NaSCN (Pnma): theory against experiment

Formation energy. Calculations give -0.514 eV/atom with r²SCAN+D3(BJ), -0.354 eV/atom with HSEsol, -0.447 eV/atom with r2SCAN meta-GGA, -0.45 eV/atom with the RPA on formation and cohesion (on r²SCAN's orbitals), -0.5 eV/atom with PET-MAD-S 1.6 (machine-learned potential), -0.383 eV/atom with HSE06 hybrid DFT, -0.355 eV/atom with DFT (PBE), -0.451 eV/atom with r²SCAN+rVV10 and -0.34 eV/atom with DFT (PBEsol). Experiment gives -41.73 kcal/mol, or -0.4524 eV/atom (formation enthalpy, thiocyanate, 298 K), -174.5 kJ/mol, or -0.4521 eV/atom (formation enthalpy, 298.15 K), -39.94 kcal/mol, or -0.433 eV/atom (formation enthalpy, 298 K) and -175 kJ/mol, or -0.453 eV/atom (formation enthalpy, 298 K).

Density. Calculations give 1.86 g/cm³ with r²SCAN+rVV10, 1.8 g/cm³ with HSEsol, 1.68 g/cm³ with DFT (PBE), 1.79 g/cm³ with r2SCAN meta-GGA and 1.718 g/cm³ with HSE06 hybrid DFT. Measurements give 1.73 g/cm³ (rhombic, 293 K) and 1.7 g/cm³.

Volume. Calculations give 18.81 Å³/atom with r2SCAN meta-GGA, 18.66 Å³/atom with HSEsol, 18.12 Å³/atom with r²SCAN+rVV10, 18.85 Å³/atom with PET-MAD-S 1.6 (machine-learned potential), 18.81 Å³/atom with DFT (PBEsol), 19.59 Å³/atom with HSE06 hybrid DFT, 20.03 Å³/atom with DFT (PBE), 18.15 Å³/atom with r²SCAN+D3(BJ) and 18.66 Å³/atom with the RPA on the volume (on PBEsol's orbitals). Experiment gives 19.36 Å³/atom (diffraction).